According to vdW-DF, Ru4IrCu3Al6 (Amm2) ((001)-plane biaxial strain: +1.5%) has an average DOS within approximately ±0.4 eV of the Fermi level of 0.500 states/eV per atom.

At the PBE0@PBE level, a 2D sheet of Sb2STe2 (in-plane εxx = εyy = -2.4%) shows a computed band gap of 2.12 eV.

At the PET-MAD-S 1.6+D3(BJ) (machine-learned potential) level, ordered Al0.5Ga1.5O3 (Cm) ((001)-plane biaxial strain: +1.5%) shows a V/N of 10.3 Å³ per atom.

According to rev-vdW-DF2, ScGe2SbTe5 (P3m1) has a V/N of 29.2 Å³ per atom.

According to MS2, MgYAuPb (F-43m) ((001)-plane biaxial strain: +2%) (remark: doubtful) has a strain energy Es of 3.159 meV atom⁻¹.

At the DFT-LDA level, MgZn2O3 (Cm) shows a hole conductivity effective mass (directional harmonic mean) of 0.689 m_0.

At the MACE-MPA-0 (machine-learned potential) level, RuNi3CuAl5 (P4mm) (+3.6% [100]/[001] shear strain) shows a strain energy Es of 5.216 meV atom⁻¹ and a τ of 3.684 GPa.

At the GGA-PBEsol level, HfCoSi (F-43m) (-2.25% (110) biaxial strain, out-of-plane dimension fixed) shows a magnetic moment per atom of 0.24 μB per atom.

According to PBE+D3(BJ), arsenolamprite (arsenic) (uniaxial [001] strain of +1.5%) has an a of 3.730 Å, a unit-cell edge length b of 10.81 Å, a lattice constant c of 4.343 Å, a ρ of 5.681 g/cm^3, an average distance from each atom to its closest neighbor of 2.489 Å and a shortest As–neighbor distance in the first coordination shell of 2.489 Å. Measurements on As (Cmce) find a = 3.63, b = 10.96, c = 4.45 Å (diffraction, on the paper's own axes). Measurements on unstrained As (arsenolamprite (orthorhombic, black phosphorus type), Cmce) find a density of 5.577 g/cm³ (calculated from X-ray cell, natural mineral).

According to vdW-DF-cx, WPI (P-6m2) (remark: doubtful: it includes the strain energy of another functional's geometry) has a ΔEf of 0.19 eV per atom.

According to PW91, WC-type molybdenum monocarbide has an average DOS within approximately ±0.2 eV of the Fermi level of 0.213 states/eV per atom and a mean carrier speed at the Fermi energy of 5.585 10⁵ m/s.

According to MACE-MPA-0 (machine-learned potential), HfCr5CN5 (P3m1) has a bulk elastic modulus of 252 GPa.

At the GGA-PBEsol level, Ga2AlAs3 (Imm2) (uniaxial [010] strain of -1.6%) shows an a of 4.027 Å, a unit-cell edge length b of 11.88 Å, a lattice constant c of 5.726 Å, a ρ of 4.743 g/cm^3, an average distance from each atom to its closest neighbor of 2.451 Å and a shortest As–neighbor distance in the first coordination shell of 2.448 Å.

According to GGA-PBE, PdTe2 (P-3m1) (at 1 GPa) has a V/N of 25.5 Å³ per atom. When PdTe2 (P-3m1) at ambient pressure is measured, the volume is 23.90 Å³/atom (113 K, diffraction).

According to MACE-MPA-0 (machine-learned potential), Ir2NiAgAl8 (C222) has a VRH shear modulus G of 44.09 GPa, a Young's modulus (Voigt–Reuss–Hill average) of 119.2 GPa, a Poisson's ratio (Hill) of 0.352, a polycrystalline longitudinal sound velocity of 5.354 km/s, a polycrystalline shear wave velocity of 2.557 km/s and a θD^el of 341.7 K.

According to MACE-MPA-0 (machine-learned potential), Hf4WC5 (R-3m) has an elastic stiffness constant C44 of 224.0 GPa, a Poisson's ratio (Hill) of 0.233, a polycrystalline longitudinal sound velocity of 6.645 km/s, a polycrystalline shear wave velocity of 3.923 km/s and a θD^el of 564.4 K.

At the PBE+D3(BJ) level, ordered TiSe1.5Te0.5 (P3m1) shows a total density of states (TDOS) at EF of 0.498 states/eV per atom.

At the WC level, Gd2O2Se (gadolinium oxyselenide) (P-3m1) (uniaxial [0001] strain of +1.5%) shows a computed band gap of 1.16 eV. When Gd2O2Se (P-3m1) is measured, the optical gap is 3.6 eV (roughly, at an unstated temperature, on a powder).

According to r²SCAN, Pt2Si3 (P63/mmc) has an average DOS within approximately ±0.2 eV of the Fermi level of 0.250 states/eV per atom.

At the GGA-PBE level, SnGeSi2O8 (P1) (+3% (001) biaxial strain, out-of-plane dimension fixed) shows a strain energy Es of 8.662 meV atom⁻¹ and a mean in-plane stress σ∥ (positive = tensile) of 3.153 GPa.

At the GGA-PBE level, hcp zinc (P63/mmc) (under uniaxial strain of +2% in the [0001] direction, other dimensions fixed) (remark: doubtful) shows a mean carrier speed at the Fermi energy of 14.57 10⁵ m/s and a strain energy Es of 1.935 meV atom⁻¹.

At the DFT-LDA level, a 2D sheet of GeSb2Se2Te2 (remark: doubtful) shows an electron affinity of 4.38 eV.

According to SevenNet-l3i5 (machine-learned potential), Hg4ZnSeTe4 (I-4) has a minimum optical phonon frequency ω_min at the Γ point (imaginary modes negative) of 21.99 cm^-1.

At the GW (G0W0 from LDA) level, gamma-CuBr (F-43m) (+3% biaxial strain in the (001) plane) shows a computed direct gap Eg,dir of 1.327 eV. Experiment gives unstrained CuBr (zinc blende, F-43m) a band gap of 3.07 eV (0 K, direct).